- trigonal Hf₂Nb₂C₂SeS (P3m1), 2/2 superlattice: mBEEF DOS within ~0.4 eV of EF 0.319 states/eV per atom
- tetragonal TaTiCo₂ (P4/mmm), 1/1 superlattice: DFT (r2SCAN) net spin moment 0.71 μB/atom
- cubic LiPd₄In (F4̄3m): DFT (r2SCAN) volume 16.9 Å3/atom
- CsKCeI5Br (Cm), 1 + 1 superlattice: DFT (r2SCAN) ρ 4.099 g/cm3, average distance from each atom to its closest neighbor 3.099 Å, a-axis length 14.49 Å, b 8.366 Å, c-axis lattice parameter 6.965 Å, β (conventional cell) 99.83 °
- gamma-CuTi-type TiAg: DFT (PBEsol) volume 16.6 Å3/atom [expt.: TiAg (P4/mmm): volume = 17.17 Å³/atom (diffraction)]
- rhombohedral Ti₂Pd₃Pt₃ (R3̄m), 2/2 superlattice: PET-OMAD-S (machine-learned potential) ΔHf -0.79 eV/atom
- 1T-GeS₂ (P3̄m1): HSE06+D3 theoretical band gap Eg 1.54 eV [expt.: GeS2 (amorphous): optical gap = 3.2 eV (298 K, approximate)]
- CaMg2Sb2 (I4/mmm): PET-OMat-S (machine-learned potential) volume 28.3 Å3/atom [expt.: CaMg2Sb2 (P-3m1): volume = 28.51 Å³/atom (diffraction)]